DFT results

[vdW-DF2] Pt2Co3Ni2Al7 (P2/m), +1.5% shear strain between [010] and [100]: net magnetization = 0.17 μ_B/atom
[GGA-PBEsol] Ni2MnNb (I4/mmm), same cell size and shape as MoMnNi2: speed of sound (longitudinal, polycrystalline) = 6.545 km/s, transverse wave speed cT in a polycrystalline solid = 3.388 km/s, θD from elastic constants = 497.9 K
[GGA-PBEsol] CuBaSb (P63/mmc), +0.5% (10-10) biaxial strain: cell volume per atom = 28.2 A^3/atom
[GLLB-SC] Pb3CdSeTe3 (Cm), +1% biaxial strain in the (001) plane: average electron effective mass = 0.21 m0
[PET-OMat-S (machine-learned potential)] CdCu2SiS4 (I-42m): cell volume per atom = 19.5 A^3/atom [experiment: CdCu2SiS4 (Pmn21): volume = 19.24 Å³/atom (diffraction)]
[r2SCAN+SOC] NbMo4PtAl2 (Pm): ΔHf = -0.26 eV per atom
[r2SCAN+rVV10] Pt2HfSe5Te (P3m1): lowest zone-centre optic mode frequency (negative when imaginary) = 20.28 cm⁻¹
[r²SCAN] orthorhombic tridymite (SiO2) (C2221), +2% [100] uniaxial strain: average electron effective mass = 0.56 m0 [experiment: SiO2 (amorphous): electron mass = 0.5 m_e (film, tunnelling effective mass, thermally grown thin oxide, Fowler-Nordheim tunnelling)]
[revTPSS] Pd3Pt4Fe (I4/mmm): ΔHf = -0.12 eV per atom
[HSE] HfAg2SO6 (Fm-3m), at a pressure of 7.5 GPa: calculated electronic band gap = 4.00 eV
[GGA-PBEsol] Sr3N2 (C2/m): cell volume per atom = 20.8 A^3/atom
[SevenNet-0 (machine-learned potential)] CsH3Zn2S2O10 (C2/m): ΔHf = -1.47 eV per atom
[PET-OMat-S (machine-learned potential)] Ga2Co4MnV (R3m), R3m configuration, 25% heteroatomic pairs: cell volume per atom = 11.9 A^3/atom
[HSEsol] CdBa2F6 (I4/mmm): calculated electronic band gap = 5.87 eV
[PET-OMat-S (machine-learned potential)] In2MgS3 (P-3m1): elastic tensor component C44 = 25.00 GPa, Voigt-Reuss-Hill Poisson ratio ν_VRH = 0.302, speed of sound (longitudinal, polycrystalline) = 4.583 km/s, transverse wave speed cT in a polycrystalline solid = 2.439 km/s, θD from elastic constants = 292.7 K
[revPBE0] Ag2Cs4PAs (Amm2), -0.8% (100) biaxial strain: calculated Eg^dir = 2.387 eV
[PET-OMAD-S (machine-learned potential)] AgCdHgBSe4 (I-4), +3% uniaxial strain along [100], other dimensions held: ΔE vs. the undeformed cell = 5.078 meV per atom, longitudinal stress in uniaxial tension (+) or compression (−) = 2.289 GPa
[GGA-PBEsol] AuGeSb (P213): electronic density of states near the Fermi level (within about 0.4 eV) = 0.373 states/eV per atom
[HSE06+D3(BJ)] Lu2SeO5 (Aem2), same cell size and shape as Bi2SeO5: calculated Eg^dir = 5.619 eV
[DFT-LDA] TiMo2Se6 (P-31m): calculated electronic band gap = 0.00 eV
[BLYP] TaRhCoZn (F-43m) (remark: doubtful: it includes the strain energy of another functional's geometry): ΔHf = -0.26 eV per atom
[GGA-PBEsol] NbHfCSi (R3m): electronic density of states near the Fermi level (within about 0.2 eV) = 0.650 states/eV per atom, mean Fermi velocity ⟨vF⟩ = 3.678 10⁵ m/s
[r2SCAN+rVV10] Fe4Pt3Pd (Pmmm): net magnetization = 1.77 μ_B/atom
[r²SCAN] Fe2Ni5Mn (I4/mmm), (001) in-plane biaxial strain of -3%, no out-of-plane cell relaxation: calculated electronic band gap = 0.00 eV
[CHGNet 0.3.0 (machine-learned potential)] PbSn2Te3 (C2/c): cell volume per atom = 33.7 A^3/atom
[r²SCAN] ZnCaSr4 (P4/mmm), -1.2% (001) biaxial strain: unit-cell edge length a = 3.982 Å, c-axis lattice parameter = 16.61 Å, density ρ = 2.874 g/cc, mean NN distance = 3.680 Å, shortest bond length from Ca to its first coordination sphere = 3.982 Å, longest Ca bond length in the first coordination shell = 4.155 Å
[HSE] NiRhRu4 (P3m1), at a pressure of 5 GPa: cell volume per atom = 12.7 A^3/atom
[MACE-MPA-0 (machine-learned potential)] V5MnNi4 (P4/mmm) (remark: without LO-TO splitting): highest optical phonon frequency at Γ = 265 cm⁻¹
[r²SCAN] SnCo2Hf (P4/mmm) (remark: doubtful: it includes the strain energy of another functional's geometry): total-energy difference E − E(ordered Fm-3m) = 209.9 meV per atom
[MACE-MPA-0 (machine-learned potential)] Hf3TaNi4 (P4/mmm): cell volume per atom = 15.8 A^3/atom
[HSE] Al3NbW2Ag2 (Pmm2), at 3 GPa: cell volume per atom = 15.9 A^3/atom
[GGA-PBEsol] Cd3Ag2Au4 (C2/m): calculated electronic band gap = 0.00 eV